Calculated properties

ordered PtGe₀.₅Si₀.₅, (100) surface slab, film thickness ca. 8 Å, Miller indices {110} referred to the underlying tetragonal lattice by PBE -> unit-cell edge length a 4.981 Å, length of lattice vector b 5.049 Å, average nearest-neighbor distance 2.473 Å, thickness between the outermost atoms 5.280 Å
InCdSc₆ (space group #187), W incorporated on the Sc sublattice (site 2 of 2), 1 of 18 replaced by PBEsol -> unit-cell edge length a 6.317 Å, unit cell dimension c 5.071 Å, mean dopant-site bond length (CN = 12) 3.054 Å, per-atom volume change ΔV/V_0 -2.098 %
ZnSiN₂ (space group #160), with +0.8% equibiaxial strain parallel to (0001) in the ordered crystal's frame by PBE+D3(BJ) -> unit-cell edge length a 3.084 Å, unit cell dimension c 15.50 Å
Ga₅CoY (space group #123) by PBE -> unit-cell edge length a 4.225 Å, unit cell dimension c 6.839 Å [measured: a = 4.218, c = 6.805 Å (HoCoGa5 type)]
In2Ga2P3As (space group R3m) by r2SCAN -> unit-cell edge length a 4.047 Å, unit cell dimension c 39.91 Å
tetragonal LaOCl (space group P4/nmm) by r2SCAN -> unit-cell edge length a 4.118 Å, unit cell dimension c 6.949 Å [measured: a = 4.11, c = 6.86 Å (PbFCl type)]
ThCr2Si2-type Ru₂BaAs₂ (space group #139), Si incorporated on the As sublattice, with 10% silicon by PBEsol -> unit-cell edge length a 4.161 Å, unit cell dimension c 11.87 Å, mean dopant-site bond length (CN = 4) 2.335 Å, per-atom volume change ΔV/V_0 -0.697 %
L12 Ga₃Lu by PBEsol -> unit-cell edge length a 4.144 Å [measured: a = 4.169 Å (diffraction)]
LaZnSbO (space group P4/nmm) by PBE -> unit-cell edge length a 4.248 Å, unit cell dimension c 9.640 Å, volumetric mass density 6.531 g/cm^3, average nearest-neighbor distance 2.580 Å, shortest interatomic contact 2.416 Å [measured: a = 4.227, c = 9.538 Å (ZrCuSiAs type, tetragonal, 300 K, X-ray diffraction)]
monoclinic ZrO2 (space group P21/c), Si substituting for Zr, 1 in 8 by PBE -> unit-cell edge length a 5.142 Å, length of lattice vector b 5.121 Å, unit cell dimension c 5.421 Å, mean dopant-site bond length (CN = 7) 2.071 Å, per-atom volume change ΔV/V_0 -2.370 %
ordered In₁.₅Ga₀.₅O₃ (space group #146), Ce incorporated on the In sublattice (site 3 of 3), with 16.7% cerium by PBE -> unit-cell edge length a 5.524 Å, unit cell dimension c 14.68 Å, mean dopant-site bond length (CN = 6) 2.341 Å, per-atom volume change ΔV/V_0 4.225 %
tetragonal MoZnSr₂O₆ by r2SCAN -> unit-cell edge length a 5.562 Å, unit cell dimension c 8.019 Å [measured: a = 5.587, c = 7.986 Å (diffraction)]
HfZrSSe3 (space group P3m1), Te substituting for Se (site 1 of 3), 1 in 12 by PBE+D3(BJ) -> unit-cell edge length a 3.708 Å, unit cell dimension c 12.06 Å, mean dopant-site bond length (CN = 3) 2.863 Å, per-atom volume change ΔV/V_0 1.368 %
ScY₃O₆ (space group #146), La incorporated on the Y sublattice (site 2 of 3), 1 of 9 replaced by PBE -> unit-cell edge length a 5.736 Å, unit cell dimension c 14.90 Å, mean dopant-site bond length (CN = 6) 2.442 Å, per-atom volume change ΔV/V_0 1.262 %
AlGa₂N₂As (space group #156), O incorporated on the N sublattice (next to 1 Al and 3 Ga), with 12.5% oxygen by PBEsol -> unit-cell edge length a 3.403 Å, unit cell dimension c 8.631 Å, mean dopant-site bond length (CN = 4) 2.078 Å, per-atom volume change ΔV/V_0 2.056 %
WN (space group #194), Sb incorporated on the W sublattice (site 2 of 2), 1 of 16 replaced by r2SCAN -> unit-cell edge length a 2.851 Å, unit cell dimension c 11.80 Å, mean dopant-site bond length (CN = 6) 2.422 Å, per-atom volume change ΔV/V_0 2.755 %
rhombohedral BaTiO3 (space group R3m) by PBEsol -> unit-cell edge length a 5.658 Å, unit cell dimension c 6.955 Å [measured: a = 5.655, c = 6.955 Å (diffraction)]
2H-SiC, Bi incorporated on the Si sublattice, 1 of 18 replaced by PBE -> unit-cell edge length a 3.136 Å, unit cell dimension c 5.139 Å, mean dopant-site bond length (CN = 4) 2.238 Å, per-atom volume change ΔV/V_0 4.199 %
ordered Zr₀.₂₅Ti₀.₇₅O₂ (space group #21), N incorporated on the O sublattice (site 2 of 3), 1 of 24 replaced by PBE -> unit-cell edge length a 5.458 Å, length of lattice vector b 10.02 Å, unit cell dimension c 5.471 Å, mean dopant-site bond length (CN = 3) 2.079 Å, per-atom volume change ΔV/V_0 0.373 %
Rh₂LaB₂C (space group #139) by PBEsol -> unit-cell edge length a 3.851 Å, unit cell dimension c 10.26 Å [measured: a = 3.896, c = 10.247 Å (polycrystal, powder X-ray diffraction)]
Zr₆CN₅ (space group #65) by PBEsol -> unit-cell edge length a 4.562 Å, length of lattice vector b 13.73 Å, unit cell dimension c 4.577 Å, volumetric mass density 7.294 g/cm^3, average nearest-neighbor distance 2.275 Å, shortest interatomic contact 2.267 Å
Al₆C₃N₂ (space group #166), O incorporated on the N sublattice, 1 of 6 replaced by PBE -> unit-cell edge length a 3.281 Å, unit cell dimension c 40.44 Å, mean dopant-site bond length (CN = 4) 2.064 Å, per-atom volume change ΔV/V_0 0.205 %
VZrN₂ (space group #164), Ta incorporated on the Zr sublattice, -4.5% biaxial strain in the (0001) plane (indexed on the ordered cell), 1 in 9 by PBEsol -> unit-cell edge length a 2.804 Å, unit cell dimension c 5.655 Å, mean dopant-site bond length (CN = 6) 2.237 Å, per-atom volume change ΔV/V_0 -0.255 %
TaAl (space group R-3m) by PBE -> unit-cell edge length a 2.920 Å, unit cell dimension c 14.07 Å, volumetric mass density 9.968 g/cm^3, average nearest-neighbor distance 2.888 Å, shortest interatomic contact 2.888 Å